| compound | symmetry | system | measured | method | remark | result |
|---|---|---|---|---|---|---|
| Sc₃In₅ | Cmmm, #65 | In-site Ga (site 3 of 3), 1/20 substitution | - | HSE12s | - | density of states within about 0.4 eV of the Fermi energy 0.472 states/eV per atom |
| SrNi₂Si₂ | I4/mmm, #139 | neutral vacancy on the Sr sublattice, 25-atom supercell | - | MS1 | - | density of states within about 0.4 eV of the Fermi energy 0.565 states/eV per atom |
| ZrTi₂VN₄ | F222, #22 | - | - | DFT (r2SCAN) | - | lattice parameter a 6.117 Å; b-axis lattice constant 6.159 Å; lattice constant c 8.645 Å |
| Ta₂NbWRu₂(100) surface | Cmmm, #65 | film thickness 6.7 Å | - | hybrid DFT (HSE06) | - | density of states within about 0.2 eV of the Fermi energy 0.564 states/eV per atom |
| ScZrN₂(11-20) surface | R-3m, #166 | film thickness 9.6 Å | - | WC | doubtful: it includes the strain energy of another functional's geometry | surface energy 3.15 J/m2 |
| Ba₂SrSb₂(10-11) surface | P-3m1, #164 | film thickness 12.3 Å | - | DFT (LDA) | - | E_vac − E_VBM 2.95 eV |
| ScInW₂O₈ | P-3m1, #164 | neutral vacancy on the O sublattice (1-fold site), 36-atom supercell | - | DFT (r2SCAN) | - | computed largest gap near EF 2.037 eV; computed electronic gap between occupied and empty levels 2.037 eV |
| Sc₂AuAl₃ | R-3m, #166 | neutral Au on the Sc site, 24-atom supercell | - | HSEsol | - | density of states within about 0.4 eV of the Fermi energy 0.495 states/eV per atom |
| Hf₄Mn₂Fe₅Co | C2/m, #12 | - | - | DFT (r2SCAN) | - | density of states within about 0.4 eV of the Fermi energy 0.474 states/eV per atom; spin polarization around the Fermi energy 4.94 %; largest local spin magnetic moment μ_spin 2.888 μB |
| Zr₂Ni₂Au(101) surface | P4/mbm, #127 | film thickness 10.4 Å | - | hybrid DFT (HSE06) | - | computed band gap Eg 0.00 eV |
| NbMnFeAl | F-43m, #216 | neutral Al on the Nb site, 32-atom host supercell, chemical potentials taken from the elemental phases | - | PET-OMat-S (machine-learned potential) | - | E_form 0.18 eV |
| RuNi₂Cu₂Al₅ | - | film, in (110) orientation,, roughly 8 angstroms thick, using the ordered phase's crystallographic axes, outermost aluminum atoms replaced by indium | - | DFT-PBEsol | - | workfunction 4.24 eV |
| Co₂AgAl₄(11-20) surface | R-3m, #166 | film thickness 5.6 Å | - | DFT (r2SCAN) | doubtful: it includes the strain energy of another functional's geometry | surface energy 1.50 J/m2 |
| TaNbMoP3 | Cm | (010) surface, 9.8 Å film | - | DFT-PBEsol | - | surface energy 2.71 J/m2 |
| ScAg₈(110) surface | I4/mmm, #139 | film thickness 6.1 Å | - | PET-OMat-S (machine-learned potential) | - | surface energy 0.75 J/m2 |
| Rh3Pd | P4/mmm | (110) surface, 3.8 Å film | - | r²SCAN+SOC | - | workfunction 5.10 eV |
| Nb₄WC₂N₃ | P-6m2, #187 | W-site Hf, 1/4 substitution | - | hybrid DFT (HSE06) | - | density of states within about 0.4 eV of the Fermi energy 0.288 states/eV per atom |
| VNiGa | P6₃/mmc, #194 | - | - | hybrid DFT (HSE06) | - | computed band gap Eg 0.00 eV |
| Ru₂Rh₃Pt₄(100) surface | C2/m, #12 | film thickness 21.8 Å | - | hybrid DFT (HSE06) | - | workfunction 5.02 eV |
| LaRhNiSnAs(100) surface | P4/nmm, #129 | film thickness 4.3 Å | - | DFT (r2SCAN) | - | density of states within about 0.2 eV of the Fermi energy 0.659 states/eV per atom |
| hexagonal GaP | - | Ga-site Au, 1/18 substitution | GaP (P63mc): band gap 2.19 eV (nanostructure, film, 10 K, photoluminescence excitation) | WC | - | computed largest gap near EF 1.030 eV; computed electronic gap between occupied and empty levels 0.000 eV |
| ordered In₀.₈Ga₀.₂As₀.₄Sb₀.₆(100) surface | I-4m2, #119 | film thickness 8.9 Å | - | PET-MAD-S 1.6 (machine-learned potential) | - | surface energy 0.47 J/m2 |
| Ti₆RuAlC₄ | P-6m2, #187 | neutral vacancy on the C sublattice (site 2 of 2), 48-atom supercell | - | DFT-PBEsol | - | density of states within about 0.4 eV of the Fermi energy 0.429 states/eV per atom |
| TiFeSi | P-62m, #189 | - | - | hybrid DFT (HSE06) | - | density of states within about 0.4 eV of the Fermi energy 0.379 states/eV per atom; spin polarization around the Fermi energy -31.76 %; largest local spin magnetic moment μ_spin 2.659 μB |
| Al₂NP | P3m1, #156 | - | - | hybrid DFT (HSE06) | - | computed largest gap near EF 0.626 eV; computed electronic gap between occupied and empty levels 0.626 eV |
| Y₂AuIn₈ | Cmmm, #65 | neutral Au on the Y site, 33-atom host supercell, chemical potentials taken from the elemental phases | - | DFT (LDA) | doubtful: it includes the strain energy of another functional's geometry | E_form 2.29 eV |
| Ba₂Y₂Bi₂S | I4/mmm, #139 | - | - | DFT-PBEsol | without LO-TO splitting | highest-frequency Γ mode without LO–TO splitting 393 1/cm |
| Cr₃Ni | Pm-3n, #223 | Ni-site Au, 1/8 substitution | - | DFT (r2SCAN) | - | density of states within about 0.4 eV of the Fermi energy 1.297 states/eV per atom |
| scheelite-type CaMoO4 | I41/a | Pt substituting for Mo, 1 in 4 | undoped CaMoO4 (I41/a): band gap 4.76 eV (single crystal, optical absorption edge) | HISS | doubtful | computed largest gap near EF 2.149 eV |
| HfZr₂Ga₂(101) surface | P4/mbm, #127 | film thickness 11.5 Å | - | DFT (r2SCAN) | - | workfunction 3.70 eV |
| MnAgZn | P4/nmm | (110) surface, 7.9 Å film | - | DFT (LDA) | - | workfunction 4.92 eV |
| ScGaO₃ | P6₃/mmc, #194 | - | - | DFT-PBEsol | - | lattice parameter a 3.304 Å; lattice constant c 12.24 Å |